[an optimally tuned hybrid with spin-orbit coupling] SnK2Te5 (I4/mcm): computed energy gap = 1.06 eV
[r²SCAN+rVV10] MoHfN (P4/nmm): computed energy gap = 0.00 eV
[HSE06] Nb2MnO6 (Pbcn): computed energy gap = 3.43 eV
[HSE06] MoSmO4Br (C2/m) (remark: 4f levels left out): computed energy gap = 2.76 eV
[r2SCAN] Y2PbO (I-42d): computed energy gap = 0.09 eV
[HSE06] SnLiRbO2 (C2/m): computed energy gap = 2.39 eV
[HSE06] Sn3CrZn4P16O48 (P1): computed energy gap = 4.00 eV
[an optimally tuned hybrid with spin-orbit coupling] BeZnGe2N4 (Pc): computed energy gap = 4.36 eV
[r²SCAN+rVV10] Bi2MoO10Te2 (C2/c): computed energy gap = 2.61 eV
[an optimally tuned hybrid with spin-orbit coupling] orthorhombic ZnSiN2 (Pna21): computed energy gap = 5.44 eV
[HSEsol] InZn2AgTe4 (I-42m): computed energy gap = 1.49 eV
[r2SCAN] LaCu3Al2 (Cmmm): computed energy gap = 0.00 eV
[an optimally tuned hybrid with spin-orbit coupling] ThOS (P4/nmm): computed energy gap = 2.29 eV [experimental value: band gap 2.22 eV (single crystal, single-crystal optical absorption)]
[HSE06] Cu2GeTeSe2 (Imm2): computed energy gap = 0.46 eV
[HSE06] Ca2Sn3O8 (C2/m): computed energy gap = 4.31 eV
[HSE06+D3] Ca5In2Sb6 (Pbam): computed energy gap = 0.58 eV [experimental value: optical gap 0.64 eV (Ca5Ga2As6 type, optical absorption)]
[HSE06] Ba4SiAs4 (P-43n): computed energy gap = 1.60 eV
[r2SCAN] Al6Cu6Er (Immm) (remark: 4f levels left out): computed energy gap = 0.00 eV
[r2SCAN] Cd2GeAs4 (Pnma): computed energy gap = 0.39 eV
[an optimally tuned hybrid with spin-orbit coupling] PdNa2Se2 (Cmc21): computed energy gap = 1.88 eV
[HSE06] La32AsN31 (Pm-3m): computed energy gap = 0.58 eV
[HSE06] TiZr3Nd4O14 (R-3m) (remark: 4f levels left out): computed energy gap = 4.90 eV
[DD-r²SCANH with spin-orbit coupling] K2ZnF4 (I4/mmm): computed energy gap = 10.68 eV
[QSGW] chalcopyrite InAgS2: computed energy gap = 2.05 eV [experimental value: band gap 1.88 eV (chalcopyrite, 300 K, direct)]
[HSE06] V7Cu16AgCs8Se32 (P1): computed energy gap = 0.35 eV
[HSE06] rock-salt BaS (Fm-3m): computed energy gap = 3.13 eV [experimental value: band gap 3.81 eV (NaCl structure, 2 K, indirect, X-Gamma)]
[HSE06] HgTeO3 (P-1): computed energy gap = 3.56 eV
[HSE06] V3W2O12 (Pbcn): computed energy gap = 0.16 eV
[G0W0 with spin-orbit coupling] tetragonal LaVO4 (I41/amd): computed energy gap = 5.22 eV [experimental value: LaVO4 (monoclinic monazite, P21/c): band gap 3.5 eV (powder)]
[OFR2] Zr3C2 (R-3m): computed energy gap = 0.00 eV
[an optimally tuned hybrid] chalcopyrite MgSiP2: computed energy gap = 2.22 eV [experimental value: band gap 2.34 eV (chalcopyrite, UV-vis-NIR transmittance)]
[HSE06] Pb2As2Te5 (P-3m1): computed energy gap = 0.65 eV